First-principles data

La2Pd2Au3 (C2/m), +0.75% biaxial strain in the (010) plane | r²SCAN | cell parameter a: 10.15 Å | cell length b: 4.357 Å | c lattice constant: 7.333 Å | volumetric mass density: 11.77 g/cm3 | mean nearest-neighbour distance: 2.875 Å | shortest Au–X distance (X in the first shell): 2.798 Å
SnGe3S4 (Pmmm), at 1 GPa | r²SCAN | cell parameter a: 3.863 Å | cell length b: 5.484 Å | c lattice constant: 7.759 Å | volumetric mass density: 4.697 g/cm3 | mean nearest-neighbour distance: 2.699 Å | shortest Sn–X distance (X in the first shell): 2.742 Å
Pt5ZnP (P4/mmm, no. 123), at 5 GPa | r²SCAN | cell parameter a: 3.867 Å | c lattice constant: 6.896 Å | volumetric mass density: 17.26 g/cm3 | mean nearest-neighbour distance: 2.505 Å | shortest Pt–X distance (X in the first shell): 2.413 Å | longest Pt–neighbour distance in the first coordination sphere: 2.785 Å
NaPbCoH6 (F-43m) | r²SCAN | cell parameter a: 7.200 Å | volumetric mass density: 5.254 g/cm3 | mean nearest-neighbour distance: 1.767 Å
CuGaSi2O6 (R3, no. 146) | HSE06 | cell parameter a: 4.745 Å | c lattice constant: 13.66 Å | volumetric mass density: 5.340 g/cm3 | mean nearest-neighbour distance: 1.805 Å | shortest Ga–X distance (X in the first shell): 1.937 Å | longest Ga–neighbour distance in the first coordination sphere: 2.139 Å
Ca4AgAu2Bi (R-3m, no. 166) | r²SCAN | cell parameter a: 5.104 Å | c lattice constant: 28.27 Å | volumetric mass density: 6.803 g/cm3 | mean nearest-neighbour distance: 3.090 Å
L12 TiPd3 | r²SCAN | cell parameter a: 3.893 Å | volumetric mass density: 10.33 g/cm3 | mean nearest-neighbour distance: 2.753 Å | shortest Pd–X distance (X in the first shell): 2.753 Å | longest Pd–neighbour distance in the first coordination sphere: 2.753 Å [experimental value: a = 3.82 Å (diffraction)]
GeBi2Sb2Te7 (P-3m1, no. 164), -1.5% uniaxial strain along [11-20] | rev-vdW-DF2 | cell parameter a: 4.340 Å | c lattice constant: 23.99 Å | volumetric mass density: 6.972 g/cm3 | mean nearest-neighbour distance: 3.050 Å | shortest Bi–X distance (X in the first shell): 3.068 Å | longest Bi–neighbour distance in the first coordination sphere: 3.253 Å
Hf3TiS4Se4 (P-3m1, no. 164), +0.5% biaxial strain in the (0001) plane | r²SCAN+D3(BJ) | cell parameter a: 3.653 Å | c lattice constant: 23.93 Å | volumetric mass density: 6.170 g/cm3 | mean nearest-neighbour distance: 2.575 Å | shortest Se–X distance (X in the first shell): 2.573 Å | longest Se–neighbour distance in the first coordination sphere: 2.642 Å
iridium trioxide (IrO3) (R-3c, no. 167) | r²SCAN | cell parameter a: 4.826 Å | c lattice constant: 12.78 Å | volumetric mass density: 9.282 g/cm3 | mean nearest-neighbour distance: 1.916 Å | shortest O–X distance (X in the first shell): 1.916 Å | longest O–neighbour distance in the first coordination sphere: 1.916 Å
Au2HgSiSeTe3 (P1, no. 1) | PBEsol | cell parameter a: 7.029 Å | cell length b: 7.164 Å | c lattice constant: 9.290 Å | volumetric mass density: 7.848 g/cm3 | mean nearest-neighbour distance: 2.540 Å
W2Au10Zn3Pd (Amm2, no. 38), -0.5% biaxial strain in the (001) plane | r²SCAN | cell parameter a: 5.900 Å | cell length b: 7.607 Å | c lattice constant: 11.73 Å | volumetric mass density: 16.66 g/cm3 | mean nearest-neighbour distance: 2.767 Å | shortest Au–X distance (X in the first shell): 2.752 Å
WGeO4 (Pnna), +1% biaxial strain in the (001) plane | r²SCAN | cell parameter a: 5.602 Å | cell length b: 11.53 Å | c lattice constant: 4.953 Å | volumetric mass density: 6.653 g/cm3 | mean nearest-neighbour distance: 1.867 Å | shortest W–X distance (X in the first shell): 1.807 Å
Be2Zn3S5 (R3m, no. 160), at 2.5 GPa | r²SCAN | cell parameter a: 3.630 Å | c lattice constant: 44.80 Å | volumetric mass density: 3.649 g/cm3 | mean nearest-neighbour distance: 2.187 Å | shortest Zn–X distance (X in the first shell): 2.270 Å | longest Zn–neighbour distance in the first coordination sphere: 2.300 Å
CsNaZnS2 (C2/c), -3% uniaxial strain along [100] | HSE06 | cell parameter a: 7.616 Å | cell length b: 12.42 Å | c lattice constant: 6.388 Å | volumetric mass density: 3.574 g/cm3 | mean nearest-neighbour distance: 2.668 Å | shortest S–X distance (X in the first shell): 2.363 Å
xenon tetrafluoride (XeF4) (I4/m, no. 87), at 8 GPa | HSE06+D3 | cell parameter a: 5.198 Å | c lattice constant: 4.749 Å | volumetric mass density: 5.365 g/cm3 | mean nearest-neighbour distance: 1.942 Å | shortest F–X distance (X in the first shell): 1.942 Å | longest F–neighbour distance in the first coordination sphere: 1.942 Å [experimental value: XeF4 (monoclinic, P21/c) at ambient pressure: density = 4.04 g/cm³ (X-ray diffraction)]
Ta3Nb4Co6 (R-3m, no. 166), -1.5% biaxial strain in the (0001) plane | r²SCAN | cell parameter a: 4.881 Å | c lattice constant: 26.13 Å | volumetric mass density: 11.72 g/cm3 | mean nearest-neighbour distance: 2.521 Å | shortest Co–X distance (X in the first shell): 2.383 Å | longest Co–neighbour distance in the first coordination sphere: 2.972 Å
BaSrPb2Se4 (P2/m, no. 10) | r²SCAN | cell parameter a: 7.746 Å | cell length b: 4.479 Å | c lattice constant: 7.763 Å | volumetric mass density: 6.246 g/cm3 | mean nearest-neighbour distance: 3.136 Å | conventional unit-cell parameter β: 109.5 °
β-cristobalite silica (Fd-3m, no. 227) | r²SCAN | cell parameter a: 7.403 Å | volumetric mass density: 1.968 g/cm3 | mean nearest-neighbour distance: 1.603 Å | minimum Si–neighbor distance d_min: 1.603 Å [experimental value: a = 7.16 Å (beta cristobalite), density = 2.2 g/cm³ (β-cristobalite)]
C5N4 (R3c), at 1 GPa | HSE06+D3 | cell parameter a: 8.681 Å | c lattice constant: 11.32 Å | volumetric mass density: 1.566 g/cm3 | mean nearest-neighbour distance: 1.184 Å | shortest N–X distance (X in the first shell): 1.146 Å | longest N–neighbour distance in the first coordination sphere: 1.147 Å [experimental value: C5N4 (R3c) at ambient pressure: a = 9.062, c = 11.625 Å]
manganese (Mn) (P63/mmc, no. 194), at 5 GPa | r²SCAN | cell parameter a: 2.447 Å | c lattice constant: 11.88 Å | volumetric mass density: 8.879 g/cm3 | mean nearest-neighbour distance: 2.430 Å | shortest Mn–X distance (X in the first shell): 2.426 Å | longest Mn–neighbour distance in the first coordination sphere: 2.447 Å [experimental value: Mn (I-43m) at ambient pressure: density = 7.43 g/cm³]
Ag2CdGeSe3Te (Cm, no. 8), +1% uniaxial strain along [100] | HSE06 | cell parameter a: 8.667 Å | cell length b: 8.419 Å | c lattice constant: 7.485 Å | volumetric mass density: 5.658 g/cm3 | mean nearest-neighbour distance: 2.517 Å | shortest Ag–X distance (X in the first shell): 2.652 Å
InHfTi2N4 (P2/m, no. 10) | r²SCAN | cell parameter a: 5.428 Å | cell length b: 3.127 Å | c lattice constant: 5.456 Å | volumetric mass density: 8.479 g/cm3 | mean nearest-neighbour distance: 2.194 Å | conventional unit-cell parameter β: 109.7 °
PtS2Cl6 (P-1, no. 2), at 4 GPa | r²SCAN+D3(BJ) | cell parameter a: 4.765 Å | cell length b: 5.600 Å | c lattice constant: 7.631 Å | volumetric mass density: 4.089 g/cm3 | mean nearest-neighbour distance: 2.103 Å | shortest Pt–X distance (X in the first shell): 2.249 Å [experimental value: PtS2Cl6 (P-1): a = 4.339, b = 6.821, c = 8.174 Å (on the paper's own axes)]
Co3Pt2 (P-3m1, no. 164), +0.75% biaxial strain in the (0001) plane | PBEsol | cell parameter a: 2.651 Å | c lattice constant: 21.02 Å | volumetric mass density: 14.72 g/cm3 | mean nearest-neighbour distance: 2.505 Å | shortest Pt–X distance (X in the first shell): 2.604 Å | longest Pt–neighbour distance in the first coordination sphere: 2.878 Å
Cs6TeSO8F2 (F-43m, no. 216), +3% biaxial strain in the (111) plane | HSE06 | cell parameter a: 12.37 Å | volumetric mass density: 3.952 g/cm3 | mean nearest-neighbour distance: 2.260 Å | shortest S–X distance (X in the first shell): 1.479 Å | longest S–neighbour distance in the first coordination sphere: 1.479 Å | (111) out-of-plane strain: -2.273 %
C16H6Cl2N4 (P21/c, no. 14), at 6 GPa | r²SCAN+D3(BJ) | cell parameter a: 3.337 Å | cell length b: 18.02 Å | c lattice constant: 8.780 Å | volumetric mass density: 2.141 g/cm3 | mean nearest-neighbour distance: 1.248 Å | shortest C–X distance (X in the first shell): 1.077 Å
V2NiRu7Si6 (Fmm2, no. 42), -1.5% biaxial strain in the (001) plane | r²SCAN | cell parameter a: 8.096 Å | cell length b: 8.106 Å | c lattice constant: 11.97 Å | volumetric mass density: 8.762 g/cm3 | mean nearest-neighbour distance: 2.419 Å | shortest V–X distance (X in the first shell): 2.469 Å
Nb5Ir7 (Pmm2, no. 25), at 4 GPa | r²SCAN | cell parameter a: 2.813 Å | cell length b: 13.65 Å | c lattice constant: 4.811 Å | volumetric mass density: 16.27 g/cm3 | mean nearest-neighbour distance: 2.738 Å | shortest Ir–X distance (X in the first shell): 2.709 Å
BaCo2Si (P63/mmc), -3.6% biaxial strain in the (0001) plane | PBEsol | cell parameter a: 3.881 Å | c lattice constant: 11.23 Å | volumetric mass density: 6.419 g/cm3 | mean nearest-neighbour distance: 2.479 Å | shortest Co–X distance (X in the first shell): 2.263 Å | longest Co–neighbour distance in the first coordination sphere: 2.329 Å
ZnO (P3m1), -2.4% uniaxial strain along [11-20] | r²SCAN | cell parameter a: 3.242 Å | c lattice constant: 13.21 Å | volumetric mass density: 5.729 g/cm3 | mean nearest-neighbour distance: 1.971 Å | shortest O–X distance (X in the first shell): 1.970 Å | longest O–neighbour distance in the first coordination sphere: 1.974 Å [experimental value: unstrained ZnO (P63mc): density = 5.6 g/cm³ (pigment)]
CaAuGa6 (P4/mmm), at 10 GPa | r²SCAN | cell parameter a: 4.131 Å | c lattice constant: 8.159 Å | volumetric mass density: 7.818 g/cm3 | mean nearest-neighbour distance: 2.547 Å | shortest Ca–X distance (X in the first shell): 3.148 Å | longest Ca–neighbour distance in the first coordination sphere: 3.296 Å